crystal, symmetry, case, theory, remark, total magnetic moment per atom [μB per atom], experiment
U₂Rh₂Ga intermetallic, P4/mbm, -, WC, -, 0.48, -
Fe₂Pd₂Ni₃ intermetallic, C2/m, "+1.6% biaxial strain in the (001) plane, other dimensions held", r2SCAN meta-GGA, -, 1.28, -
CoAg4Cu3, P3m1, -1.5% biaxial strain in the (10-10) plane, DFT-LDA, -, 0.21, -
PuGa intermetallic, I4/mmm, -, r2SCAN meta-GGA, -, 2.76, -
EuCuSF, P4/nmm, -, TASK, -, 1.75, -
Cr3GaTiSe8, R3m, spins up-up-down, r2SCAN meta-GGA, -, 0.23, -
Pt₇Ni intermetallic, Fm-3m, spins ferromagnetic, AM05, -, 0.23, -
manganese cobalt nitride (Mn₂CoN), P-6m2, on the lattice of Mn2IrN, BLYP, -, 0.69, -
Mn₂Cu₃ intermetallic, I4/mmm, -, r2SCAN meta-GGA, not the ground state, 1.65, -
Co5Ni3, Cmmm, +2.25% uniaxial strain along [100], DFT-LDA, -, 1.25, -
potassium dysprosium telluride (KDyTe₂), R-3m, -, DFT (PBEsol), -, 1.23, -
Fe2PtAu3Ir2, Pmmm, "+1.6% biaxial strain in the (010) plane, other dimensions held", r2SCAN meta-GGA, -, 1.14, -
stannite Cu2MnSnS4, I-42m, +1% uniaxial strain along [001], DFT-LDA, -, 0.60, "unstrained Cu2MnSnS4 (I-42m): saturation moment per atom 0.5875 μB (in a saturating field, 1.4 K, vibrating-sample magnetometry)"
Fe₂P₂N₃Br₃, P1, -, PBEsol+SOC, -, 0.00, -
Ni6ZnPb, P-6m2, -, DFT (PBEsol), -, 0.12, -
D019 Fe₃Ge, P6₃/mmc, -1.2% uniaxial strain along [0001], DFT (PBEsol), -, 1.54, "unstrained Fe3Ge (ε (hexagonal), P63/mmc): saturation moment per atom 1.65 μB"